{"compound": "Cd8S2Se3Te3", "space_group": "Pmm2", "method": "DFT (PBE)", "electronic DOS in a window of about ±0.4 eV centered on the Fermi energy [states/eV per atom]": 0.149}
{"compound": "PbIn2ZrO6", "space_group": "R32", "method": "DFT (r2SCAN)", "a-axis length [Å]": 5.794, "unit cell dimension c [Å]": 14.02, "density [g/cm3]": 7.629, "mean NN distance [Å]": 2.090}
{"compound": "Pb2ZrSnO6", "space_group": "R3m", "method": "PBE0@PBE", "calculated electronic band gap [eV]": 5.10}
{"compound": "thortveitite (scandium pyrosilicate)", "system": "ε_biax = +2% in the (001) plane, all other strains zero", "method": "DFT (PBE)", "calculated minimum direct energy gap [eV]": 4.365}
{"compound": "NaCuLu2O4", "space_group": "I-4m2", "method": "MACE-MPA-0 (machine-learned potential)", "elastic stiffness c11 [GPa]": 170.6, "elastic stiffness c12 [GPa]": 176.9, "elastic stiffness c13 [GPa]": 74.68, "elastic stiffness c33 [GPa]": 102.6, "elastic stiffness c44 [GPa]": 51.60}
{"compound": "ordered Sc0.75In0.125Al0.125N", "space_group": "Pmmm", "system": "uniaxially strained by +1.5% along [100]", "method": "PET-OMat-S+D3(BJ) (machine-learned potential)", "V/N [Å³ per atom]": 11.2}
{"compound": "BaGa2H2", "space_group": "P-3m1", "system": "-1.5% uniaxial strain along [0001]", "method": "PET-MAD-S 1.6 (machine-learned potential)", "E_strained − E_unstrained [meV per atom]": 0.648, "uniaxial stress σ (positive in tension) [GPa]": -0.820}
{"compound": "ordered NiGe0.5Si0.5", "space_group": "Pmc2_1", "system": "-2.4% (001) biaxial strain", "method": "MACE-MPA-0 (machine-learned potential)", "E_strained − E_unstrained [meV per atom]": 8.726, "⟨σ_∥⟩ (tension positive) [GPa]": -4.622}
{"compound": "Zn5S3Se2", "space_group": "R3m", "system": "+1% uniaxial strain along [1-100]", "method": "DFT (PBE)", "E_strained − E_unstrained [meV per atom]": 0.555, "uniaxial stress σ (positive in tension) [GPa]": 0.815}
{"compound": "copper monobromide", "system": "free-standing 2D crystal, cell parameters taken from CuI", "method": "SCAN", "calculated minimum direct energy gap [eV]": 1.849}
{"compound": "ordered In0.75Al0.25N", "space_group": "P3m1", "method": "GW (G0W0 from PBE)", "calculated minimum direct energy gap [eV]": 0.702}
{"compound": "lutetium(III) phosphate", "space_group": "P6_222", "method": "DFT (PBEsol)", "enthalpy of formation [eV per atom]": -3.04, "measured": "LuPO4 (I41/amd): formation enthalpy -1956 kJ/mol (powder, 298.15 K, oxide-melt solution calorimetry)"}
{"compound": "ordered Hf0.25Zr0.75O2", "space_group": "C222", "system": "+1.5% (100) biaxial strain", "method": "DFT (PBE)", "electron effective mass m* [mₑ]": 0.67}
{"compound": "WTiO4", "space_group": "Cmmm", "method": "MACE-MPA-0 (machine-learned potential)", "remark": "doubtful: it relaxed to a cell whose proportions differ from the given one's by over 8%", "softest optical mode frequency at q = 0 (negative if unstable) [cm^-1]": -140.1}
{"compound": "NbPt2Si3", "space_group": "Pmc2_1", "method": "PET-OMAD-S (machine-learned potential)", "Voigt–Reuss–Hill shear modulus [GPa]": 88.39, "Hill Young's modulus E_H [GPa]": 228.2, "Poisson's ratio from the Hill-averaged bulk and shear moduli": 0.291, "longitudinal acoustic velocity (polycrystalline average) [km s⁻¹]": 5.361, "transverse sound velocity v_t of the polycrystalline aggregate [km s⁻¹]": 2.911, "θ_D^el [K]": 391.6}
{"compound": "Pb2CdWO6", "space_group": "Imm2", "method": "DFT (r2SCAN)", "remark": "doubtful", "cell length b [Å]": 8.122}
{"compound": "Pb2RuNbO6", "space_group": "P4/mmm", "method": "SCAN", "magnetic moment [μ_B/atom]": 0.00}
{"compound": "MgBiSbSe4", "space_group": "C2/m", "system": "+2% uniaxial strain along [100], other dimensions held", "method": "DFT (PBEsol)", "remark": "doubtful: the differences between the cells may be largely numerical noise or rounding", "harmonic average of the effective mass of holes over crystal directions [mₑ]": 0.750}
{"compound": "YHg", "space_group": "Pm-3m", "method": "WC+SOC", "electronic DOS in a window of about ±0.2 eV centered on the Fermi energy [states/eV per atom]": 1.097, "Fermi velocity averaged over the Fermi surface [10⁵ m/s]": 3.265}
{"compound": "NaLaTi2O6", "space_group": "P4/mmm", "system": "at 9 GPa", "method": "SCAN", "calculated electronic band gap [eV]": 2.49}
{"compound": "Y2Sc2InN5", "space_group": "I4/mmm", "system": "-0.8% biaxial strain in the (001) plane", "method": "DFT (PBEsol)", "a-axis length [Å]": 3.298, "unit cell dimension c [Å]": 23.30, "density [g/cm3]": 5.928, "mean NN distance [Å]": 2.275, "shortest Y–neighbor distance in the first coordination shell [Å]": 2.307, "distance from Y to its farthest first-shell neighbor [Å]": 2.528}
{"compound": "Sr2TiSnO6", "space_group": "I4/m", "method": "DFT (PBEsol)", "softest optical mode frequency at q = 0 (negative if unstable) [cm^-1]": -37.65}
{"compound": "TaWMo6", "space_group": "Pm", "system": "+1% biaxial strain in the (001) plane", "method": "EAM (force field)", "E_strained − E_unstrained [meV per atom]": 4.343, "⟨σ_∥⟩ (tension positive) [GPa]": 4.321}
{"compound": "CoAl2", "space_group": "P-3m1", "method": "DFT (LDA)", "electronic DOS in a window of about ±0.2 eV centered on the Fermi energy [states/eV per atom]": 0.644, "Fermi velocity averaged over the Fermi surface [10⁵ m/s]": 4.377, "spin polarization P close to the Fermi level [%]": -4.77, "highest spin moment of any atom [μB]": 0.464}